Within PBEsol, Na2PtSe2 (space group Cmc21) is found to have an average volume per atom of 22.3 Å³/atom.

Mo2Nb (space group #63) (pressurized to 6 GPa) was studied in HISS+SOC, where its average volume per atom equals 15.7 Å³/atom.

chalcopyrite-type zinc silicon phosphide (uniaxial [110] strain of -2%) was studied in PET-OMat-S (machine-learned potential), where its average volume per atom equals 19.1 Å³/atom.

IPZn (space group #63) was studied in LDA, where its average volume per atom equals 25.8 Å³/atom.

Within PBEsol, CaZn2P2 (space group P-3m1) (+3% uniaxial strain along [11-20]) is found to have an average volume per atom of 18.8 Å³/atom. When unstrained CaZn2P2 (P-3m1) is measured, the volume is 19.31 Å³/atom (diffraction).

InPS4 (space group #82) (uniaxial [001] strain of +1.5%) was studied in PET-OMat-S (machine-learned potential), where its average volume per atom equals 26.3 Å³/atom. As measured, unstrained InPS4 (I-4) has a volume of 23.87 Å³/atom (diffraction).

Within LDA, AlLu (space group #221) is found to have an average volume per atom of 20.1 Å³/atom.

C2H6Zn (space group #14) (pressurized to 0.5 GPa) was studied in r²SCAN+D3(BJ), where its average volume per atom equals 8.9 Å³/atom.

Within SevenNet-l3i5 (machine-learned potential), Mo4Nb2Ti (space group #160) is found to have an average volume per atom of 16.5 Å³/atom.

Within MACE-MPA-0 (machine-learned potential), VCrPt4 (space group Pmmm) is found to have an average volume per atom of 14.7 Å³/atom.

Within HSE12s, TiPtAu (space group P4/nmm) is found to have an average volume per atom of 16.0 Å³/atom.

Within r2SCAN, NSr3Zn (space group #221) is found to have an average volume per atom of 28.7 Å³/atom.

Within PET-MAD-S 1.6+D3(BJ) (machine-learned potential), AgC6Cu2K3 (space group #12) is found to have an average volume per atom of 22.3 Å³/atom.

ordered GaSb0.5As0.5 (space group #156) ((3,3) superlattice) was studied in r2SCAN, where its average volume per atom equals 25.8 Å³/atom.

Within PBEsol, C4VW3 (space group #35) is found to have an average volume per atom of 10.0 Å³/atom.

O3-LiMoO2 (pressurized to 2 GPa) was studied in HSE06, where its average volume per atom equals 8.7 Å³/atom.

Within LAK, Pb3Sn (space group #221) is found to have an average volume per atom of 33.8 Å³/atom.

Hf2TaWC4 (space group Cmmm) was studied in r2SCAN, where its average volume per atom equals 11.5 Å³/atom.

Within PBEsol, TiNiCu (space group Cmcm) is found to have an average volume per atom of 12.4 Å³/atom.

HgZnSSe (space group P3m1) (+1% biaxial strain in the (0001) plane) was studied in optPBE-vdW, where its average volume per atom equals 25.8 Å³/atom.

AlCuIrPt (space group #47) was studied in AM05, where its average volume per atom equals 13.2 Å³/atom.

CaSO4 (calcium sulfate) (space group #63) was studied in LDA, where its average volume per atom equals 13.0 Å³/atom. Experiment gives CaSO4 (Cmcm) a volume of 12.73 Å³/atom (diffraction).

AuGa3Sc4 (space group #123) was studied in HSEsol, where its average volume per atom equals 18.6 Å³/atom.

Within HSE06, AuSn2 (space group #140) (remark: doubtful: it relaxed to a cell whose proportions differ from the given one's by over 8%) is found to have an average volume per atom of 23.7 Å³/atom. When AuSn2 (Pbca) is measured, the volume is 23.88 Å³/atom (diffraction).